DFT results

Task: estimate the HSE06@PBE result for As2O5 (Fdd2).
Answer: calculated Eg (direct) 4.045 eV

Task: estimate the SevenNet-0+D3(BJ) (machine-learned potential) result for HfPtS4 (P2/m, No. 10).
Answer: ΔHf -1.00 eV per atom

Task: estimate the GGA-PBEsol result for ordered PbHf0.5Ti0.5O3 (P4mm, No. 99) (+1.6% biaxial strain parallel to (110)) (remark: doubtful).
Answer: electron effective mass m* 0.96 m₀

Q: What does DFT-LDA give for TaMoN2Br2 (P-6m2)?
A: The electronic density of states near the Fermi level (within about 0.2 eV) is 0.778 states/eV per atom.

Q: What does r²SCAN give for Al3AsP2 (P3m1, No. 156)?
A: The directionally averaged hole effective mass (harmonic mean) is 0.335 m₀.

Task: estimate the HSE06@PBE result for ordered Si0.5Ge0.5O2 (Cmmm, No. 65).
Answer: calculated Eg (direct) 4.633 eV

Q: What does GGA-PBEsol give for anatase-type zirconium dioxide (I4_1/amd, No. 141)?
A: The ΔHf is -3.48 eV per atom.
As measured, ZrO2 (baddeleyite, P21/c) has a formation enthalpy of -258.2 kcal/mol.

Q: What does GGA-PBEsol give for InSn (P6_3/mmc, No. 194) (+1% biaxial strain parallel to (11-20))?
A: The electronic density of states near the Fermi level (within about 0.2 eV) is 0.544 states/eV per atom, the energy relative to the unstrained structure is 0.647 meV atom⁻¹ and the average in-plane normal stress (+ tensile, − compressive) is 0.371 GPa.

Q: What does PET-OMat-S (machine-learned potential) give for C2GeMn6Zn (P4/mmm, No. 123)?
A: The lowest optical-branch frequency at the BZ center (negative for an imaginary mode) is 114.0 cm^-1.

Q: What does r²SCAN give for ordered LiBr0.75Cl0.25 (Pm-3m, No. 221)?
A: The ΔHf is -1.90 eV per atom.

Task: estimate the GGA-PBE result for CdS3Zn2 (R3, No. 146) (+1% biaxial strain parallel to (0001)).
Answer: calculated band gap 1.56 eV

Q: What does HSE06@PBE give for O5PTa (C2/c, No. 15) (-1.2% biaxial strain parallel to (100))?
A: The calculated Eg (direct) is 5.615 eV.

Task: estimate the PET-MAD-S 1.6 (machine-learned potential) result for Sn3GeC2 (Imm2).
Answer: volume 21.5 Å^3/atom

Q: What does GGA-PBEsol give for MnB2 (P6/mmm) (+1.6% biaxial strain in the (0001) plane)?
A: The volume is 7.6 Å^3/atom.
Experiment gives unstrained MnB2 (P6/mmm) a volume of 7.93 Å³/atom (diffraction).

Task: estimate the PET-OMat-S (machine-learned potential) result for Ge2Y2Te5 (P-3m1).
Answer: Hill-averaged shear modulus GH 18.97 GPa, E_Hill 48.66 GPa, elastic stiffness coefficient c11 68.47 GPa, elastic stiffness coefficient c12 26.86 GPa, elastic stiffness coefficient c13 22.29 GPa and elastic stiffness coefficient c33 57.89 GPa

Q: What does PET-OMAD-S (machine-learned potential) give for GaAlNSb (R3m) (remark: doubtful: it includes the strain energy of another functional's geometry)?
A: The ΔHf is -0.12 eV per atom.